Calculated properties

BaVZnF₆ (space group P312, #149)
functional: ωB97X
net magnetization: 0.3 μ_B/atom

CaFe₂Si₂ (space group I4/mmm, #139), [100] axis strained uniaxially by +1%
functional: TPSS
net magnetization: 0.6 μ_B/atom

MnCo3Al2 (space group P4/mmm)
functional: r²SCAN
net magnetization: 0.8 μ_B/atom

Mn₂CoGa (space group P4mm, #99)
functional: r²SCAN
remark: doubtful: a reported test of magnetic order or of stability may not show what is said of it
net magnetization: 2.0 μ_B/atom
experimental value: Mn2CoGa (F-43m): saturation moment per atom 0.505 μB (polycrystal, SQUID magnetometry at 5 K in 5 T)

RbFeIrAs₂ (space group I4̄m2, #119)
functional: r²SCAN
net magnetization: 0.3 μ_B/atom

Cu3Au-type Ni₃In, [110] axis strained uniaxially by +1%
functional: GGA-PBEsol
net magnetization: 0.2 μ_B/atom

VCo₂ (space group Immm, #71)
functional: GGA-PBEsol
net magnetization: 0.4 μ_B/atom

Co₂FeSn (space group P4/mmm, #123)
functional: TM
net magnetization: 1.4 μ_B/atom
experimental value: Co2FeSn (Fm-3m): saturation moment per atom 1.295 μB (film, 5 K, magnetometry)